1. SrYO₂I [I4mm]: HSE lattice constant a 4.100 Å, lattice constant c 13.59 Å, density 4.876 g/cm³, mean distance to the nearest neighbour 2.539 Å, mean distance from I to its 22 nearest neighbours 3.954 Å
2. PtSeS [P3m1]: r2SCAN+D3(BJ) lattice constant a 3.642 Å, lattice constant c 5.131 Å, density 8.626 g/cm³, mean distance to the nearest neighbour 2.441 Å, mean distance from Se to its 3 nearest neighbours 2.484 Å
3. TiNbBi [P4/nmm]: r²SCAN lattice constant a 3.614 Å, lattice constant c 9.063 Å, density 9.812 g/cm³, mean distance to the nearest neighbour 2.904 Å, mean distance from Nb to its 10 nearest neighbours 2.995 Å
4. NbAu₄Ag [P4/mmm]: r²SCAN lattice constant a 2.938 Å, lattice constant c 12.15 Å, density 15.66 g/cm³, mean distance to the nearest neighbour 2.878 Å, mean distance from Nb to its 12 nearest neighbours 2.889 Å
5. PdAuNiSn2 [P3m1]: r²SCAN lattice constant a 4.394 Å, lattice constant c 5.503 Å, density 10.82 g/cm³, mean distance to the nearest neighbour 2.657 Å, mean distance from Pd to its 11 nearest neighbours 2.798 Å
6. CaLaGa₄ [F4̄3m]: r²SCAN lattice constant a 7.964 Å, density 6.021 g/cm³, mean distance to the nearest neighbour 2.977 Å, mean distance from Ca to its 16 nearest neighbours 3.338 Å
7. tetragonal YC2 [I4/mmm]: GGA-PBEsol lattice constant a 3.624 Å, lattice constant c 6.149 Å, density 4.643 g/cm³, mean distance to the nearest neighbour 1.676 Å, mean distance from Y to its 10 nearest neighbours 2.600 Å; vs measured: a = 3.66, c = 6.169 Å (tetragonal, CaC2 type), density 4.528 g/cm³ (CaC2 type)
8. Ta2Co [I4/mcm]: r²SCAN lattice constant a 6.080 Å, lattice constant c 4.965 Å, density 15.23 g/cm³, mean distance to the nearest neighbour 2.559 Å, mean distance from Ta to its 15 nearest neighbours 2.970 Å; vs measured: a = 6.116, c = 4.969 Å (diffraction)
9. Cr3Si-type V₃Pt: r²SCAN lattice constant a 4.783 Å, density 10.56 g/cm³, mean distance to the nearest neighbour 2.462 Å, mean distance from Pt to its 12 nearest neighbours 2.674 Å; vs measured: a = 4.814 Å (A15)
10. Fe₃AlSi₂ [P4/mmm]: r²SCAN lattice constant a 2.761 Å, lattice constant c 8.307 Å, density 6.575 g/cm³, mean distance to the nearest neighbour 2.362 Å, mean distance from Si to its 8 nearest neighbours 2.363 Å
11. Ni₃Cu [Imm2]: GGA-PBEsol lattice constant a 2.456 Å, lattice constant b 8.079 Å, lattice constant c 4.278 Å, density 9.377 g/cm³, mean distance to the nearest neighbour 2.452 Å, mean distance from Ni to its 12 nearest neighbours 2.466 Å
12. AuAg2S2 [I4/mmm]: GGA-PBEsol lattice constant a 3.587 Å, lattice constant c 15.38 Å, density 8.001 g/cm³, mean distance to the nearest neighbour 2.399 Å, mean distance from Ag to its 4 nearest neighbours 2.537 Å
13. ZnIn₂GeAs₄ [I4̄2m]: HSE lattice constant a 5.897 Å, lattice constant c 11.75 Å, density 5.424 g/cm³, mean distance to the nearest neighbour 2.504 Å, mean distance from As to its 4 nearest neighbours 2.552 Å
14. Ga₂RuIr [Fm3̄m]: r²SCAN lattice constant a 6.014 Å, density 13.22 g/cm³, mean distance to the nearest neighbour 2.604 Å, mean distance from Ga to its 8 nearest neighbours 2.604 Å
15. Mg2La3Sn [Cmmm]: GGA-PBEsol lattice constant a 5.229 Å, lattice constant b 15.70 Å, lattice constant c 4.313 Å, density 5.478 g/cm³, mean distance to the nearest neighbour 3.352 Å, mean distance from Sn to its 12 nearest neighbours 3.496 Å
16. 1T-niobium disulfide [P3̄m1]: r2SCAN+D3(BJ) lattice constant a 3.369 Å, lattice constant c 5.882 Å, density 4.510 g/cm³, mean distance to the nearest neighbour 2.473 Å, mean distance from Nb to its 6 nearest neighbours 2.473 Å; vs measured: NbS2 (P-3m1): a = 3.42, c = 5.938 Å (film, 293 K, synchrotron powder XRD); NbS2 (phase not stated): density 4.4 g/cm³
17. ordered Ta₀.₂₅Nb₀.₇₅Ni [I4mm]: r²SCAN lattice constant a 4.458 Å, lattice constant c 11.56 Å, density 10.04 g/cm³, mean distance to the nearest neighbour 2.574 Å, mean distance from Ni to its 9 nearest neighbours 2.592 Å
18. BaAg₂Sb₂ [I4/mmm]: r²SCAN lattice constant a 4.826 Å, lattice constant c 11.92 Å, density 7.137 g/cm³, mean distance to the nearest neighbour 3.020 Å, mean distance from Sb to its 5 nearest neighbours 2.865 Å
19. Na2TiCrSe4 [P2/m]: r²SCAN lattice constant a 6.590 Å, lattice constant b 3.777 Å, lattice constant c 7.121 Å, density 4.541 g/cm³, mean distance to the nearest neighbour 2.683 Å, β of the conventional cell 107.7 °
20. Ba₂Au₃Al₄As [P4̄m2]: r²SCAN lattice constant a 4.651 Å, lattice constant c 10.51 Å, density 7.659 g/cm³, mean distance to the nearest neighbour 2.819 Å, mean distance from Ba to its 18 nearest neighbours 3.572 Å
21. Mn5Co [Cmmm]: GGA-PBEsol (remark: doubtful) lattice constant a 3.488 Å, lattice constant b 10.60 Å, lattice constant c 3.436 Å, density 8.725 g/cm³, mean distance to the nearest neighbour 2.433 Å, mean distance from Co to its 12 nearest neighbours 2.444 Å
22. D022 titanium trialuminide [I4/mmm]: r²SCAN lattice constant a 3.824 Å, lattice constant c 8.551 Å, density 3.422 g/cm³, mean distance to the nearest neighbour 2.704 Å, mean distance from Ti to its 12 nearest neighbours 2.813 Å; vs measured: a = 3.854, c = 8.584 Å (diffraction), density 3.4 g/cm³
23. Ca₆S₅ [C2/m]: r²SCAN lattice constant a 6.966 Å, lattice constant b 12.06 Å, lattice constant c 6.967 Å, density 2.411 g/cm³, mean distance to the nearest neighbour 2.844 Å, β of the conventional cell 109.5 °
24. Ni2CuSn [Amm2]: GGA-PBEsol lattice constant a 4.234 Å, lattice constant b 5.264 Å, lattice constant c 9.200 Å, density 9.706 g/cm³, mean distance to the nearest neighbour 2.541 Å, mean distance from Ni to its 12 nearest neighbours 2.620 Å